compound, symmetry, method, evGW0 direct band gap [eV], experimental value
Ge, -, evGW0 from r²SCAN, 0.84, -
tetragonal Cu₂InGaTe₄, #82, evGW0 from r²SCAN, 0.99, "Cu2InGaTe4 (alloy, I-42d): band gap = 1.27 eV (film, optical absorption)"
SrPo, Fm-3m, evGW0 from r²SCAN, 3.20, -
chalcopyrite BeSiAs₂, -, evGW0 from r²SCAN, 2.01, -